BiSbTe3 (R3m), sheet, 1 layer
functional: PBE0@PBE
calculated E$_g$: 1.80 eV

Ti$_2$CSi (Pmm2, No. 25), (001) biaxial strain ε$_∥$ = +0.8%, ordered-cell indexing
functional: DFT-PBEsol
D(E) averaged from about 0.4 eV below to about 0.4 eV above E$_F$: 0.639 states/eV per atom

BeGeAsP (I2$_1$2$_1$2$_1$, No. 24)
functional: DFT-PBEsol
mean atomic volume: 18.5 Å^3/atom

rhombohedral molybdenum disulphide, free-standing 2D crystal, layer count 3
functional: r2SCAN+rVV10
calculated E$_g$: 1.10 eV

FeSi-type PtGa, (110) slab, thickness t = 3.5 Å
functional: DFT-PBEsol
D(E) averaged from about 0.2 eV below to about 0.2 eV above E$_F$: 0.524 states/eV per atom

Cu2ZnSnSe4 (I-42m), Te substituting for Se, 1 in 20
functional: DFT (r2SCAN)
calculated electronic gap between occupied and empty levels: 0.000 eV

cinnabar (mercuric sulfide) (P3$_2$21, No. 154), Se-on-S substitution, 1 out of 12
functional: PBE+D3(BJ)
a: 4.173 Å
c-axis lattice parameter: 9.529 Å
doped-site bond distance d$_{avg}$, averaged over the 2 nearest neighbours: 2.523 Å
ΔV/V (per-atom volumes): 0.834 %

YScAl$_2$O$_6$ (R3, No. 146)
functional: AM05
enthalpy of formation: -3.21 eV/atom

HgZn$_2$S$_2$Se (Imm2, No. 44), (100) slab, thickness t = 5.9 Å
functional: PET-OMAD-S (machine-learned potential)
surface energy per unit area: 0.38 J m⁻²

ZrTa$_4$C$_5$ (R$\bar{3}$m, No. 166), Mo-on-Zr substitution, 1 out of 4
functional: DFT-PBEsol
remark: doubtful
D(E) averaged from about 0.4 eV below to about 0.4 eV above E$_F$: 0.300 states/eV per atom

MgCd3S2Se2 (Cm), (010) surface, 4.2 Å film
functional: DFT-PBEsol
calculated E$_g$: 2.29 eV

zinc-blende GaN (F-43m), (110) surface, 4.8 Å film
functional: DFT-PBE
calculated lowest direct band-gap energy E$_{dir}$: 1.864 eV
experiment: bulk GaN (zincblende, F-43m): band gap = 3.3 eV (0 K, direct)

Cd$_2$Hg$_3$ZnTe$_6$ (Cm, No. 8)
functional: Stillinger-Weber (force field)
remark: without LO-TO splitting
highest optical phonon frequency at Γ: 251 cm⁻¹

L12 MnPt$_3$ (Pm$\bar{3}$m, No. 221), (111) slab, thickness t = 8.9 Å
functional: PW91
calculated E$_g$: 0.00 eV

LaCu$_2$Si$_2$ (I4/mmm, No. 139), (100) slab, thickness t = 6.2 Å
functional: DFT-PBEsol
work function: 3.77 eV

diamond cubic silicon (Fd$\bar{3}$m, No. 227), (111) slab, slab thickness 9.4 Å, H-passivated
functional: DFT (r2SCAN)
calculated E$_g$: 1.34 eV
experiment: bulk Si (diamond cubic, Fd-3m): band gap = 1.1 eV

ordered Zr$_{0.5}$Ti$_{0.5}$Si (Pmn2$_1$, No. 31), (100) slab, thickness t = 5.6 Å
functional: WC
work function: 3.69 eV

K$_2$MgMnF$_6$ (C2/m, No. 12), (110) slab, thickness t = 12.4 Å
functional: HSE03
highest spin moment of any atom: 4.238 μ_B

AlBAs$_2$ (R3m, No. 160), (11$\bar{2}$0) slab, thickness t = 12.8 Å
functional: DFT-PBE
ionization energy: 4.68 eV

HfTeSe, free-standing 2D crystal
functional: DFT-PBE
a: 3.861 Å
mean nearest-neighbour (NN) spacing: 2.757 Å
thickness t measured between outermost atomic centres: 3.692 Å
mean Se–neighbor distance (3 nearest neighbors): 2.692 Å
mean Te–neighbor distance (3 nearest neighbors): 2.895 Å

ordered Cs$_{0.5}$Rb$_{0.5}$H (R$\bar{3}$m, No. 166), neutral Rb antisite on the Cs site, simulation box of 28 atoms
functional: hybrid DFT (HSE06)
calculated widest DOS gap near the Fermi level E$_F$: 3.542 eV
calculated electronic gap between occupied and empty levels: 3.542 eV

SrMg$_2$N$_2$ (P$\bar{3}$m1, No. 164)
functional: PW91
calculated widest DOS gap near the Fermi level E$_F$: 1.773 eV
calculated electronic gap between occupied and empty levels: 1.773 eV

CuPt-ordered In2PAs (R3m), (11-20) surface, 8.5 Å film
functional: PBE+D3(BJ)
remark: doubtful: it includes the strain energy of another functional's geometry
surface energy per unit area: 0.72 J m⁻²

Ga$_3$PAsSb (Imm2, No. 44), (100) slab, thickness t = 8.1 Å
functional: DFT (LDA)
surface energy per unit area: 0.75 J m⁻²